- MgHgTe10 (space group C2/m), at 4 GPa: r²SCAN calculated VBM–CBM gap 0.0 eV
- FeCo2 (space group C2/m), -1.5% biaxial strain in the (001) plane: PW91 density of states within about 0.2 eV of the Fermi energy 0.886 states/eV per atom, spin polarization P close to the Fermi level -56.16 %, largest atomic spin magnetic moment 2.506 μB
- HfO2 (space group P42/nmc): optB88-vdW atomic volume 11 Å³/atom [lab value: HfO2 (P21/c): volume 11.53 Å³/atom (diffraction)]
- defect chalcopyrite cadmium selenogallate, -1% biaxial strain in the (110) plane: r²SCAN electron band mass 0.17 m_e [lab value: unstrained CdGa2Se4 (I-4): electron mass 0.14 m_e (single crystal, 13 K, analysis of measured exciton spectra)]
- Zr2SSe3, sheet, on the lattice of Sn2SSe3: PBE electron affinity χ 5.2 eV
- ScBiO3 (space group R3c): PBE formation energy from the elements -2.3 eV atom⁻¹
- InB3N3As (space group P3m1): PBEsol formation energy from the elements -0.1 eV atom⁻¹
- FeNi (space group R-3m): WC atomic volume 11 Å³/atom [lab value: FeNi (P4/mmm): volume 11.49 Å³/atom (diffraction)]
- Ti2GaAl (space group Cmmm): PBEsol atomic volume 15 Å³/atom
- scheelite-type hafnium(IV) silicate (space group I4_1/a): revPBE calculated VBM–CBM gap 4.9 eV [lab value: HfSiO4 (amorphous): band gap 6.0 eV]
- InGaP2 (space group P3m1), +1.2% biaxial strain in the (0001) plane: r²SCAN (remark: without LO-TO splitting) highest Γ-point phonon frequency 354 1/cm [lab value: unstrained InGaP2 (alloy, F-43m): highest zone-centre phonon 372 cm⁻¹ (infrared transmission)]
- Ge4S3Se (space group Imm2): rev-vdW-DF2 formation energy from the elements -0.3 eV atom⁻¹
- α-trisilicon tetranitride: PBEsol electron band mass 0.69 m_e [lab value: Si3N4 (amorphous): electron mass 0.5 m_e (film, approximate value)]
- stannite-type Cu2HgGeS4: HSE03 calculated minimum direct band gap 0.910 eV [lab value: Cu2HgGeS4 (high-temperature orthorhombic, Pmn21): band gap 1.6 eV]
- Ag2MnSn (space group Fm-3m): PET-OMat-S (machine-learned potential) C11 72.26 GPa, C12 88.70 GPa, C44 36.05 GPa
- Cd3In2GeO8 (space group Cm): PBEsol formation energy from the elements -1.4 eV atom⁻¹